[r2SCAN+SOC] Pt5AgSi (space group P4/mmm): average volume per atom = 15.6 Å^3/atom
[MACE-MPA-0 (machine-learned potential)] Pd5Cu (space group P4/mmm, No. 123): average volume per atom = 15.0 Å^3/atom
[PET-OMat-S (machine-learned potential)] Pb2Sn2MgSe5 (space group R3m, No. 160): average volume per atom = 27.3 Å^3/atom
[PBEsol] Nb2MoRu (space group Fm-3m): average volume per atom = 15.8 Å^3/atom
[HSE06] Ti2Fe2Rh2InAl (space group P-4m2): average volume per atom = 13.7 Å^3/atom
[SevenNet-l3i5 (machine-learned potential)] Rb2TlRuF6 (space group Fm-3m, No. 225): average volume per atom = 20.2 Å^3/atom
[PBEsol] Ag2HgGeS2Te2 (space group Aem2, No. 39): average volume per atom = 26.6 Å^3/atom
[r2SCAN] LaMoN3 (space group P21/m, No. 11), -1% (001) biaxial strain: average volume per atom = 16.8 Å^3/atom
[PBEsol] Au2ZnSiSe4 (space group Pmn21, No. 31), -1% strain applied along the [001] axis: average volume per atom = 23.1 Å^3/atom
[PBEsol] SrInAs (space group P-6m2): average volume per atom = 27.9 Å^3/atom
[PBEsol] CaGe2O5 (space group P-1), +2% biaxial strain in the (010) plane: average volume per atom = 11.7 Å^3/atom; vs lab value: unstrained CaGe2O5 (P-1): volume 11.35 Å³/atom (diffraction)
[r2SCAN] Pb2SnS3 (space group Immm, No. 71): average volume per atom = 26.0 Å^3/atom